DFT-PBE gives GaAl3AsSb3 (R3m) an E_f of -0.22 eV atom⁻¹.

HSE06@PBE gives 1T-hafnium(IV) sulfide (P-3m1) a calculated band gap of 1.75 eV. Experiment gives HfS2 (P-3m1) a band gap of 1.96 eV (indirect).

DFT-PBEsol gives PbGeSi2O8 (P3m1) an atomic volume of 20.8 Å^3/atom.

DFT-PBE predicts that Li2CaGeO4 (I-42m) (-0.5% biaxial strain in the (001) plane) has an atomic volume of 11.3 Å^3/atom. In experiments on unstrained Li2CaGeO4 (I-42m), the volume is 10.89 Å³/atom (diffraction).

DFT-PBEsol gives Be2PdZnAl2 (Pm) a density of states within about 0.4 eV of the Fermi energy of 0.310 states/eV per atom.

WC gives LiHNb2O6 (R3) (at 6 GPa) (remark: doubtful) an average electron effective mass of 1.49 m_0.

MACE-MPA-0 (machine-learned potential) gives Cs2AuBiI6 (P4/mmm) (remark: without LO-TO splitting) a highest-frequency Γ mode without LO–TO splitting of 109 cm-1.

PET-OMat-S (machine-learned potential) predicts that TaP (Fm-3m) has a Debye temperature ΘD from the average sound velocity of 341.4 K.

rVV10 gives BiSb3S3Te3 (R3m) a calculated lowest direct band-gap energy E_dir of 0.343 eV.

PW91 gives PbSnNb2O6 (P4/mmm) (+2.4% biaxial strain parallel to (100)) a density of states within about 0.2 eV of the Fermi energy of 0.436 states/eV per atom.

MACE-MPA-0 (machine-learned potential) predicts that PtPdNi2 (R3m) has a bulk modulus of 202 GPa.

BLYP gives SrZrN2 (R-3m) (-2.4% biaxial strain in the (0001) plane) an atomic volume of 14.7 Å^3/atom.